DFT results

- RbLuMnTe₃ [#63]: r²SCAN+rVV10 CBM effective mass 1.80 m_e
- C₁₆H₁₀CrO₆S [#11]: r²SCAN+rVV10 electric field gradient Vzz at Cr 1.28 ×10²¹ V/m², Cr quadrupolar asymmetry parameter ηQ 0.94, magnitude of e²qQ/h at the Cr site 4.66 MHz, highest ν_NQR(Cr) 2.65 MHz, electric field gradient Vzz at S 17.6 ×10²¹ V/m², S quadrupolar asymmetry parameter ηQ 0.80
- Tb₃Pd₇P₄ [#12]: DFT (r2SCAN) (remark: metallic, and in good metals electrons carry most of the heat) B/G ratio 2.56, longitudinal acoustic velocity 4.78 km s⁻¹, transverse acoustic velocity 2.42 km s⁻¹, average elastic wave velocity vm 2.72 km s⁻¹, θD 317 K, κL,min 0.82 W/m-K
- YNiSn₂ [#71]: DFT (r2SCAN) lightness (L*) 77, redness (a*) 1, CIELAB b* 2, CIELAB chroma C* 3
- Ti2Ga [P63/mmc]: DFT (r2SCAN) volume per atom 16 Å³ per atom; vs measured: volume 16.15 Å³/atom (diffraction)
- Ag6CrSiO8 [I41/amd]: DFT (r2SCAN) mean Bader basin volume V_Bader of Ag 17.8 Å³, mean Bader basin volume V_Bader of Cr 7.0 Å³, mean Bader basin volume V_Bader of Si 2.8 Å³, mean Bader basin volume V_Bader of O 12.9 Å³
- PdAgAu4 [C2/m]: DFT (r2SCAN) electric field gradient Vzz at Ag -1.46 ×10²¹ V/m², Ag quadrupolar asymmetry parameter ηQ 0.34
- Eu₂Ge [#62]: DFT (r2SCAN) interband contribution to ε2 at 3 eV 12, interband contribution to ε2 at 5 eV 6.1
- LiVP₂O₇ [#4]: r²SCAN+U magnitude of e²qQ/h at the V site 9.91 MHz, highest ν_NQR(V) 2.11 MHz
- Rb₄BeO₃ [#2]: DFT (r2SCAN) splitting of the top two valence bands 0.01 eV
- RbGeBr₂F [#11]: r²SCAN+rVV10 shifted to the HSE06 gap photon energy at which the direct absorption coefficient reaches 1 μm⁻¹ 4.50 eV, computed onset energy in excess of the band gap Eg 0.09 eV, photon energy at which the direct absorption coefficient reaches 10 μm⁻¹ 4.86 eV, direct absorption coefficient at 589 nm 0.00 per μm, ideal solar cell efficiency η (thickness L = 0.5 μm, direct absorption) 0.0 %
- Ca4AuIn3 [P4/mmm]: DFT (r2SCAN) unscreened Drude ħω_p 5.65 eV, lowest principal unscreened plasma frequency 5.09 eV, lowest-energy plasmon 10.80 eV, Q_LSP (−ε′/ε″) at 633 nm 0.98, solar absorptance at zero transmittance 30 %, T_vis of a 10 nm film 42 %
- ZrTa₂Nb₆ [#12]: DFT (r2SCAN) second-order elastic constant C11 206 GPa, second-order elastic constant C12 151 GPa, second-order elastic constant C13 146 GPa, second-order elastic constant C22 207 GPa, second-order elastic constant C23 140 GPa, second-order elastic constant C33 207 GPa
- La₂ScTiO₆ [#14]: r²SCAN+U Weiss temperature 0.98 K
- Hf₃VMn₈ [#8]: DFT (r2SCAN) average net Bader charge per Hf atom 1.21 e, average net Bader charge per V atom 0.59 e, average net Bader charge per Mn atom -0.53 e
- Rb3U3GeSe8 [R-3m]: r²SCAN+rVV10 Ge 4s-band center vs. EF (occupied states) -6.92 eV, Ge 4p electron count per atom (filled states) 1.8, Se 4p electron count per atom (filled states) 4.6, Se 4p-band center vs. EF (occupied states) -2.92 eV